When tetragonal iron monoaluminide (space group P4/mmm) is calculated with DFT (r2SCAN), the volume is 12.6 Å³ per atom. In experiments on FeAl (Pm-3m), the volume is 12.32 Å³/atom (diffraction).

When Li4RhH4 (space group I4/m) is calculated with DFT (r2SCAN), the volume is 8.8 Å³ per atom. When it is measured, the volume is 9.18 Å³/atom (diffraction).

We ran DFT (r2SCAN) on rhombohedral ditantalum carbide (space group R-3m) and found that its volume is 13.9 Å³ per atom. As measured, Ta2C (P-3m1) has a volume of 13.77 Å³/atom (293 K, diffraction).

When FeGaAlSe4 (space group P3m1) is calculated with DFT (r2SCAN), the volume is 24.0 Å³ per atom.